Simulation summary

DFT (r2SCAN) predicts that V3Pb4O13Se in R3m has a largest local spin magnetic moment μ_spin of 1.000 μB.
r²SCANh predicts that NaMnO2 in P-1 has a largest local spin magnetic moment μ_spin of 3.700 μB. Experimentally, it has an ordered moment of 2.92 μB (for Mn, neutron powder diffraction).
DFT (r2SCAN) predicts that Fe2NiP2O8 in P21/c has a largest local spin magnetic moment μ_spin of 3.650 μB.
DFT (r2SCAN) predicts that L21 Cu2CoSn has a largest local spin magnetic moment μ_spin of 1.505 μB.
revPBE predicts that CoZnO2 in Cm has a largest local spin magnetic moment μ_spin of 2.271 μB.
DFT (r2SCAN) predicts that CsTlCoO2 in Cccm has a largest local spin magnetic moment μ_spin of 2.540 μB.
DFT (r2SCAN) predicts that Li3Zn4VO8 in C2/m has a largest local spin magnetic moment μ_spin of 0.000 μB.
hybrid DFT (HSE06) predicts that SnNiPF in P4/mmm has a largest local spin magnetic moment μ_spin of 1.030 μB.
PBE+U gives AgSnFe2F9 in C2/c a largest local spin magnetic moment μ_spin of 4.410 μB.
DFT (r2SCAN) gives SrNi2Cr2O8 in P1 a largest local spin magnetic moment μ_spin of 1.630 μB.
DFT (r2SCAN) predicts that CdZn3Cr4O12 in Im-3 has a largest local spin magnetic moment μ_spin of 2.260 μB.
DFT (PBEsol) gives GeMn2O4 in Fd-3m (remark: not the ground state) a largest local spin magnetic moment μ_spin of 4.379 μB.
DFT-LDA predicts that NiPS3 in C2/m has a largest local spin magnetic moment μ_spin of 0.890 μB. Experimentally, it has an ordered moment of 1.05 μB (monoclinic layered honeycomb, for Ni, quoted from earlier experiment).
DFT (r2SCAN) predicts that Mn2P2O7 in P21/c (remark: not the ground state) has a largest local spin magnetic moment μ_spin of 4.567 μB.
DFT (r2SCAN) gives YRe2FeO8 in P2/c a largest local spin magnetic moment μ_spin of 3.690 μB.
DFT (PBE) gives perovskite KNiF3 (+1.2% axial strain in the [110] direction) a largest local spin magnetic moment μ_spin of 1.541 μB, a total energy per atom referenced to zero strain of 0.446 meV per atom and a uniaxial stress (+ tensile, − compressive) of 1.028 GPa. Experiment gives unstrained KNiF3 (perovskite, Pm-3m) an ordered moment of 1.9 μB (for Ni, neutron diffraction).